{"compound": "smithsonite (ZnCO3)", "method": "GW (G0W0 from r2SCAN)", "computed energy gap [eV]": 6.9}
{"compound": "Li2S", "space_group": "P42/mnm, No. 136", "method": "HSE", "computed energy gap [eV]": 3.7}
{"compound": "AlPtTe", "space_group": "P21/c, No. 14", "method": "HSE", "computed energy gap [eV]": 0.6}
{"compound": "Al2Zn2Se5", "space_group": "P21, No. 4", "method": "HSEsol", "computed energy gap [eV]": 2.9}
{"compound": "Rh2Mo3O12", "space_group": "Pbcn", "method": "r²SCAN", "computed energy gap [eV]": 1.7}
{"compound": "TlSbSi2Se6", "space_group": "P-1, No. 2", "method": "r2SCAN+rVV10", "computed energy gap [eV]": 2.1}
{"compound": "hexagonal GaHoO3", "space_group": "P63cm, No. 185", "method": "r2SCANh", "remark": "4f levels left out", "computed energy gap [eV]": 4.6}
{"compound": "TiScY2Ge2", "space_group": "Pccm, No. 49", "method": "r²SCAN", "computed energy gap [eV]": 0.0}
{"compound": "LiAl4Sb4I", "space_group": "Pmn21", "method": "r2SCAN+rVV10", "computed energy gap [eV]": 1.5}
{"compound": "fergusonite NbCeO4", "measured": "band gap 3.25 eV (monoclinic fergusonite, powder, 300 K, diffuse reflectance)", "method": "r²SCAN", "computed energy gap [eV]": 0.6}
{"compound": "Pt9Sc8Ca2", "space_group": "P4/mmm, No. 123", "method": "r²SCAN", "computed energy gap [eV]": 0.0}
{"compound": "wurtz-stannite CdAg2GeSe4", "method": "HSE06 with spin-orbit coupling", "computed energy gap [eV]": 0.9}
{"compound": "MgNa2O2", "space_group": "Immm, No. 71", "method": "HSE", "computed energy gap [eV]": 2.5}
{"compound": "ordered K0.5Na0.5BiSe2", "space_group": "P2/m, No. 10", "method": "HSE", "computed energy gap [eV]": 1.7}
{"compound": "Ga4As2O9", "space_group": "P2/m, No. 10", "method": "HSE", "computed energy gap [eV]": 4.3}
{"compound": "Ga4AsPS3", "space_group": "Pca21", "method": "HSE", "computed energy gap [eV]": 2.9}
{"compound": "Ag24As7PS32", "space_group": "Cm, No. 8", "method": "r2SCANh", "computed energy gap [eV]": 1.6}
{"compound": "Na2Ni4CuSn3", "space_group": "I4/mmm", "method": "r2SCAN+rVV10", "computed energy gap [eV]": 0.0}
{"compound": "BiIrSe", "space_group": "Pmn21", "method": "r2SCAN+rVV10", "computed energy gap [eV]": 0.0}
{"compound": "BaPt3P2", "space_group": "C2/m", "method": "HSE", "computed energy gap [eV]": 0.2}
{"compound": "Mg2Te3O8", "space_group": "C2/c, No. 15", "method": "HSE", "computed energy gap [eV]": 4.8}
{"compound": "BeGe20Si10N40", "space_group": "Pm", "method": "HSE", "computed energy gap [eV]": 3.3}
{"compound": "Cu4Ga3AlTe8", "space_group": "P-4", "measured": "CuAl0.25Ga0.75Te2 (alloy, I-42d): band gap 1.34 eV (nanostructure)", "method": "DD-RSH-CAM with spin-orbit coupling", "computed energy gap [eV]": 1.6}
{"compound": "BeZnS2", "space_group": "I-42d, No. 122", "method": "HSE", "computed energy gap [eV]": 4.1}